Task: estimate the r2SCAN+U result for Fe2Mo3O8 (P63mc).
Answer: density 5.98 g/cm³ and energy above competing phases 94 meV/atom
When Fe2Mo3O8 (P63mc) is measured, the density is 6.02 g/cm³ (kamiokite, X-ray density from cell).

Task: estimate the r²SCAN result for a neutral S vacancy in trechmannite AgAsS2 (S-rich limit).
Answer: formation energy 1.51 eV

Q: What does rev-vdW-DF2 give for 2H-niobium(IV) selenide (P6_3/mmc, No. 194)?
A: The volume is 22.1 Å³/atom.
Experiment gives it a volume of 21.44 Å³/atom (diffraction).

Q: What does PBEsol give for a neutral Ti vacancy in Ti4Cr2Ge5 (Ibam, No. 72) (Ti-rich limit)?
A: The formation energy is 2.06 eV.